Formula, Symmetry, System, measured, Method, Remark, Result
buetschliite (K2CaC2O6), -, "-1.5% biaxial strain in the (0001) plane, other dimensions held", "unstrained K2CaC2O6 (R-3m): refractive index = 1.605 (at 589 nm, in the basal plane)", DFT (PBE), -, lowest q = 0 optical phonon frequency ν_opt (minus sign if imaginary) 61.38 cm⁻¹; mean electronic dielectric constant ε_∞ 2.545; directionally averaged long-wavelength refractive index 1.595; n_e − n_o -0.173
trigonal lanthanum lutetium oxide, P3m1, -, -, DFT (PBEsol), -, lowest q = 0 optical phonon frequency ν_opt (minus sign if imaginary) 100.0 cm⁻¹; mean electronic dielectric constant ε_∞ 4.605; directionally averaged long-wavelength refractive index 2.146; n_e − n_o -0.033
tetragonal TiWRu2, P4/mmm, -, -, PET-OMat-S (machine-learned potential), -, lowest q = 0 optical phonon frequency ν_opt (minus sign if imaginary) 127.9 cm⁻¹
rock-salt NbC, Fm-3m, +0.75% biaxial strain in the (001) plane, -, MEAM (force field), -, lowest q = 0 optical phonon frequency ν_opt (minus sign if imaginary) 519.1 cm⁻¹
TaS2, -, sheet, -, DFT (PBE), -, lowest q = 0 optical phonon frequency ν_opt (minus sign if imaginary) 215.2 cm⁻¹
AlBN2, P-4m2, +2.4% shear strain between [100] and [001], -, DFT-LDA, -, lowest q = 0 optical phonon frequency ν_opt (minus sign if imaginary) 435.2 cm⁻¹
hexagonal ReB2, P63/mmc, +2% uniaxial strain along [1-100], -, DFT (PBEsol), -, lowest q = 0 optical phonon frequency ν_opt (minus sign if imaginary) 149.2 cm⁻¹
orthorhombic Cd3Se2Te, Cmc21, -3.6% uniaxial strain along [100], -, DFT (PBEsol), -, lowest q = 0 optical phonon frequency ν_opt (minus sign if imaginary) 29.25 cm⁻¹
hexagonal CsVBr3, P63/mmc, +3% biaxial strain in the (10-10) plane, -, SevenNet-l3i5 (machine-learned potential), not the ground state, lowest q = 0 optical phonon frequency ν_opt (minus sign if imaginary) 18.82 cm⁻¹
trigonal Hg6SeS2Te3, P31m, -, -, SevenNet-0 (machine-learned potential), -, lowest q = 0 optical phonon frequency ν_opt (minus sign if imaginary) 10.77 cm⁻¹
half-Heusler yttrium palladium bismuthide, -, +3% uniaxial strain along [110], -, BLYP, -, lowest q = 0 optical phonon frequency ν_opt (minus sign if imaginary) 101.5 cm⁻¹
tetragonal Ca2BiNbO6, P4/mmm, -, -, DFT (PBE), -, lowest q = 0 optical phonon frequency ν_opt (minus sign if imaginary) -239.2 cm⁻¹
tetragonal indium monoselenide, I4/mcm, -, -, DFT (PBEsol), doubtful, lowest q = 0 optical phonon frequency ν_opt (minus sign if imaginary) -50.55 cm⁻¹
cubic K2TaAsO6, Fm-3m, -, -, PET-OMAD-S (machine-learned potential), -, lowest q = 0 optical phonon frequency ν_opt (minus sign if imaginary) 179.4 cm⁻¹
C15 CaAl2, Fd-3m, -, -, CHGNet 0.3.0 (machine-learned potential), -, lowest q = 0 optical phonon frequency ν_opt (minus sign if imaginary) 107.5 cm⁻¹
trigonal PbBrI, P3m1, +1.6% biaxial strain in the (0001) plane, -, rev-vdW-DF2, -, lowest q = 0 optical phonon frequency ν_opt (minus sign if imaginary) 58.46 cm⁻¹
trigonal ordered Si0.5Sn0.5, P3m1, -, -, DFT (PBEsol), -, lowest q = 0 optical phonon frequency ν_opt (minus sign if imaginary) 46.18 cm⁻¹
cubic CoNi3Cu8, Pm-3m, -, -, SevenNet-0 (machine-learned potential), -, lowest q = 0 optical phonon frequency ν_opt (minus sign if imaginary) -55.43 cm⁻¹
GeSnO4, P21/c, +0.8% biaxial strain in the (001) plane, -, DFT (PBE), -, lowest q = 0 optical phonon frequency ν_opt (minus sign if imaginary) 127.2 cm⁻¹
ReMoWS9, P3m1, -, -, PET-MAD-S 1.6 (machine-learned potential), -, lowest q = 0 optical phonon frequency ν_opt (minus sign if imaginary) -63.61 cm⁻¹
cubic Fe3AlSi, Pm-3m, -, -, PET-OMat-S (machine-learned potential), -, lowest q = 0 optical phonon frequency ν_opt (minus sign if imaginary) -72.67 cm⁻¹
trigonal HfTi2C3, P-3m1, -, -, MACE-MPA-0 (machine-learned potential), -, lowest q = 0 optical phonon frequency ν_opt (minus sign if imaginary) 153.8 cm⁻¹
Ga2TeSe, P63mc, -, -, PET-OMAD-S+D3(BJ) (machine-learned potential), -, lowest q = 0 optical phonon frequency ν_opt (minus sign if imaginary) 22.89 cm⁻¹
hexagonal CuRhAs, P-62m, -, -, PET-OMat-S (machine-learned potential), -, lowest q = 0 optical phonon frequency ν_opt (minus sign if imaginary) 81.00 cm⁻¹